{"compound": "Ag2Al2TeSe3", "space_group": "C2", "method": "PBEsol", "AgAlTe2–AgAlSe2 mixing energy (I-42d endmembers as reference) [meV atom⁻¹]": 8.981, "directionally averaged hole effective mass (harmonic mean) [m0]": 0.282}
{"compound": "rhombohedral HfSHBr", "space_group": "R3m", "system": "2D sheet, 1L", "method": "GLLB-SC", "electron band mass [m0]": 2.31}
{"compound": "Ba3Sr", "space_group": "C2/m", "method": "SCAN+rVV10", "remark": "doubtful: it includes the strain energy of another functional's geometry", "ΔH_f [eV/atom]": 0.0}
{"compound": "tetragonal HfFeNiSi2", "space_group": "I-4m2", "method": "PET-OMat-S (machine-learned potential)", "ΔH_f [eV/atom]": -0.7}
{"compound": "orthorhombic MgZn2SSe2 (100)", "space_group": "Imm2", "system": "thickness t = 9.9 Å", "method": "PBEsol", "electron affinity [eV]": 3.7}
{"compound": "monoclinic BaSiSe3", "space_group": "C2/m", "system": "Si-site Ga, 1-in-8 replacement", "method": "LDA", "remark": "doubtful: it includes the strain energy of another functional's geometry", "substitution energy E_sub [eV]": 0.7}
{"compound": "PbFCl-type cerium oxychloride (100)", "space_group": "P4/nmm", "system": "thickness t = 4.0 Å", "method": "MACE-MPA-0 (machine-learned potential)", "E_surf [J m⁻²]": 0.4}
{"compound": "La2IrPt3Si4", "space_group": "P-4m2", "system": "neutral La-on-Pt antisite (4-fold site), 40-atom cell, from the pure elements", "method": "PBEsol", "defect formation energy [eV]": 3.4}
{"compound": "cubic samarium nitride", "space_group": "Fm-3m", "method": "r²SCAN", "net magnetization [μB/atom]": 2.5, "experiment": "net moment 0.0175 μB/atom (roughly, with spin and orbital parts nearly cancelling)"}
{"compound": "Ga4GeSb2Te", "space_group": "I-42m", "system": "Cd substituting for Ga, 1 in 16", "method": "r²SCAN+SOC", "remark": "doubtful: it includes the strain energy of another functional's geometry", "substitution energy E_sub [eV]": 0.6}
{"compound": "monoclinic CdGa2SnO6", "space_group": "C2/c", "system": "Sn-site In, 1-in-4 replacement", "method": "PBEsol", "net spin magnetisation per cell [μB]": 1, "maximum local spin moment [μB]": 0.190}
{"compound": "ScBi2S4Cl", "space_group": "C2/m", "system": "(010) surface, 5.9 Å film", "method": "HSE06", "valence band maximum below the vacuum level [eV]": 6.1}